DFT results

Calculations on SrLiSb (P63/mmc) with r2SCAN yield a bulk modulus of 36 GPa.

With r2SCAN, we obtain for Pd4Ni (R-3m) (spins alternating (0001) planes) a net moment of 0.0 μB/atom.

Calculations on B7N4P3 (I-4m2) with GFN1-xTB (tight binding) (remark: doubtful) yield a mean electron mass of 2.03 m_e.

Calculations on MgCd6Te7 (R3m) with r2SCAN yield an energy of formation of -0.6 eV/atom.

Calculations on Zr4NO (I41md) with r2SCAN yield a density of states within about 0.4 eV of the Fermi level of 0.450 states/eV per atom.

Calculations on Ti2SnPtS8 (P3m1) (-2.4% biaxial strain in the (0001) plane, other dimensions held) with LDA yield a calculated band gap of 0.0 eV.

With MACE-MPA-0 (machine-learned potential), we obtain for SrCaSe4 (C2/m) (remark: without LO-TO splitting) a top optical phonon of 188 cm-1.

With MS2, we obtain for an atomically thin sheet of CdSnSeTe (-1% biaxial strain in its plane) (remark: doubtful) an electron affinity of 4.5 eV.

Calculations on CrNi5C2N2 (Cm) (at 6 GPa) with r2SCAN yield a density of states within about 0.2 eV of the Fermi level of 0.540 states/eV per atom.

With HSE06+D3, we obtain for C17H22B10 (P-1) (at 0.5 GPa) a lattice constant a of 6.690 Å, a lattice constant b of 11.58 Å, a lattice constant c of 12.46 Å, a density of 1.286 g/cm³, a mean distance to the nearest neighbour of 1.164 Å and a shortest distance from B to its first shell of neighbours of 1.175 Å. In experiments on C17H22B10 (P-1), a = 6.971, b = 11.76, c = 12.98 Å (single crystal, 293 K, single-crystal X-ray diffraction, on the paper's own axes).

Calculations on NaSr2Pb2B3N6 (Fmmm) with rev-vdW-DF2 (remark: doubtful) yield a hole mass (harmonic mean over directions) of 0.561 m_e.

Calculations on MoIr3Al2 (P4/mmm) with PBEsol yield a density of states within about 0.2 eV of the Fermi level of 0.310 states/eV per atom, a shear modulus (Hill average) of 151.8 GPa, a Young's modulus (Hill average) of 384.6 GPa, an elastic constant C11 of 505.1 GPa, an elastic constant C12 of 135.1 GPa and an elastic constant C13 of 207.7 GPa.

Calculations on Ca2PdPtAu2Al4 (Amm2) with HSE06 yield a calculated band gap of 0.0 eV.

With PBEsol, we obtain for H4CoO2Br2 (C2/m) (remark: doubtful: the cells may differ in a second way, such as a distortion that only some of them made, so their differences needn't come from the stated change) a lattice constant a of 8.981 Å, a lattice constant b of 8.315 Å, a lattice constant c of 3.714 Å, a density of 3.291 g/cm³ and a β of the conventional cell of 112.0 °. In experiments on it, the density is 3.388 g/cm³ (single crystal, 298 K, X-ray density, X-ray Weissenberg).

With r2SCAN+D4, we obtain for C7H6N4O (P-1) a volume of 10 Å³/atom.

Calculations on C5H8Te3 (C2/c) with HSE06+D3 yield a mean electron mass of 1.04 m_e.